| Compound | Space group | Case | Functional | Result | measured |
|---|---|---|---|---|---|
| Ga₅AlB₂N₈ | P3m1, No. 156 | pressure: 6 GPa | HSE | lattice parameter a 3.008 angstrom; cell length c 19.67 angstrom; density 5.486 g/cm3; average nearest-neighbor distance ⟨dNN⟩ 1.773 angstrom; shortest bond length from B to its first coordination sphere 1.494 angstrom; distance from boron to the furthest atom in its first coordination sphere 1.502 angstrom | - |
| lead cadmium tin selenide (Pb₂Cd₃SnSe₆) | P3m1, No. 156 | - | r²SCAN | lattice parameter a 4.173 angstrom; cell length c 20.49 angstrom; density 7.225 g/cm3; average nearest-neighbor distance ⟨dNN⟩ 2.937 angstrom | - |
| Sr2Ca2AsBiO | I4mm | -3% biaxial strain in the (110) plane | r²SCAN | lattice parameter a 4.683 angstrom; cell length c 16.35 angstrom; density 5.150 g/cm3; average nearest-neighbor distance ⟨dNN⟩ 2.709 angstrom; shortest bond length from Sr to its first coordination sphere 2.554 angstrom; distance from strontium to the furthest atom in its first coordination sphere 3.444 angstrom | - |
| Ru-Pt-Ga compound Ru₂PtGa₃ | P4/mmm, No. 123 | - | GGA-PBEsol | lattice parameter a 3.041 angstrom; cell length c 8.952 angstrom; density 12.17 g/cm3; average nearest-neighbor distance ⟨dNN⟩ 2.584 angstrom | - |
| Zr8Co3Cu | C222 | +1% biaxial strain in the (010) plane | r²SCAN | lattice parameter a 5.455 angstrom; b 8.982 angstrom; cell length c 9.080 angstrom; density 7.242 g/cm3; average nearest-neighbor distance ⟨dNN⟩ 2.706 angstrom; shortest bond length from Zr to its first coordination sphere 2.680 angstrom | - |
| GaN | P42/mnm | - | r²SCAN | lattice parameter a 5.477 angstrom; cell length c 3.189 angstrom; density 5.813 g/cm3; average nearest-neighbor distance ⟨dNN⟩ 1.920 angstrom | GaN (wurtzite, P63mc): density = 6.15 g/cm³ |
| AgC₂N₃ | Pnma, No. 62 | -1.5% isotropic strain within the (001) plane | r²SCAN | lattice parameter a 15.81 angstrom; b 3.454 angstrom; cell length c 6.335 angstrom; density 3.340 g/cm3; average nearest-neighbor distance ⟨dNN⟩ 1.338 angstrom; shortest bond length from Ag to its first coordination sphere 2.061 angstrom | AgC2N3 (Pnma): a = 16.133, b = 3.612, c = 5.983 Å (diffraction, on the paper's own axes) |
| copper hafnium zirconium selenide (Cu₄HfZrSe₆) | Pm, No. 6 | uniaxial [010] strain of -0.8% | r²SCAN+D3(BJ) | lattice parameter a 6.982 angstrom; b 3.726 angstrom; cell length c 9.969 angstrom; density 6.500 g/cm3; average nearest-neighbor distance ⟨dNN⟩ 2.462 angstrom; shortest bond length from Se to its first coordination sphere 2.439 angstrom | - |
| SrLaBiZrO₆ | R3, No. 146 | - | HSE | lattice parameter a 6.048 angstrom; cell length c 15.14 angstrom; density 6.467 g/cm3; average nearest-neighbor distance ⟨dNN⟩ 2.178 angstrom | - |
| NbWCN | Pm, No. 6 | - | r²SCAN | lattice parameter a 5.434 angstrom; b 3.170 angstrom; cell length c 5.978 angstrom; density 9.764 g/cm3; average nearest-neighbor distance ⟨dNN⟩ 1.984 angstrom; β (conventional cell) 90.35 deg | - |
| Fe-Co-Pt-Ni compound Fe₄Co₄PtNi | Amm2, No. 38 | pressure: 15 GPa | GGA-PBEsol | lattice parameter a 3.461 angstrom; b 3.501 angstrom; cell length c 17.34 angstrom; density 11.27 g/cm3; average nearest-neighbor distance ⟨dNN⟩ 2.417 angstrom; shortest bond length from Fe to its first coordination sphere 2.389 angstrom | - |
| K2NiF4-type Sr₂CrO₄ | - | spin spiral, turn angle 120° | GGA-PBEsol | lattice parameter a 3.742 angstrom; cell length c 12.54 angstrom; density 5.507 g/cm3; average nearest-neighbor distance ⟨dNN⟩ 2.071 angstrom | Sr2CrO4 (I4/mmm): a = 3.819, c = 12.505 Å (powder XRD) |